r²SCAN predicts that a sheet of BP (P63/mmc) (3 layers) has an ionisation energy of 5.30 eV.
r2SCAN+D3(BJ) predicts that NbMo2WSe8 (Pmm2) has a cell volume per atom of 20.8 Å^3/atom.
PBEsol gives the (11-20) surface plane of ordered CuGa0.5Al0.5O2 (P-3m1, #164) (4.4 Å slab) (remark: doubtful: it includes the strain energy of another functional's geometry) a specific surface energy of 1.59 J m-2.
PBEsol gives the (100) surface of Zn5S2Se2Te (Imm2) (4.0 Å film) a specific surface energy of 0.33 J m-2.
PBEsol gives the (0001) surface plane of alpha-Co (P63/mmc, #194) (13.9 Å slab) a work function Φ of 5.12 eV. Experiment gives it a work function of 5.1 eV (hcp, (0001) face, 300 K, photoemission).
r²SCAN predicts that the (110) surface plane of V2MnCo (P4/mmm, #123) (4.0 Å slab) (remark: doubtful) has a net magnetic moment μ of 0.00 Bohr magnetons per atom.
PBEsol gives the (11-20) surface plane of ordered Sn0.25Ge0.75 (R3m, #160) (8.3 Å film with H-terminated surfaces) a calculated band gap of 0.74 eV.
vdW-DF2 gives the (010) surface of Ta2O5 (Cmmm) (13.1 Å film) a specific surface energy of 0.72 J m-2.
PBEsol gives Ga_Hg in ordered Hg0.5Zn0.5Se (R3m, #160) (-1% (0001) biaxial strain ({111} of the parent cubic lattice), 14.3% Ga-doped) an a of 4.108 Å, a lattice constant c of 20.65 Å, an average distance from the impurity site to the 4 nearest atoms of 2.438 Å and a relative change in mean atomic volume of -0.331 %.
PBE0@PBE gives SnGeSi6O16 (C2) a calculated widest DOS gap near the Fermi level EF of 6.769 eV and a calculated gap between the highest occupied and lowest unoccupied levels of 6.769 eV.
r²SCAN gives the (11-20) surface of ilmenite CdSnO3 (R-3) (5.5 Å film) an average nearest-neighbor distance of 2.045 Å, a distance between the top and bottom atomic planes of the slab of 4.579 Å and a shortest nearest-neighbor distance of 1.986 Å.
PET-OMat-S+D3(BJ) (machine-learned potential) gives ordered W0.5Mo0.5SeTe (Pm, #6) a bulk modulus B0 of 50 GPa.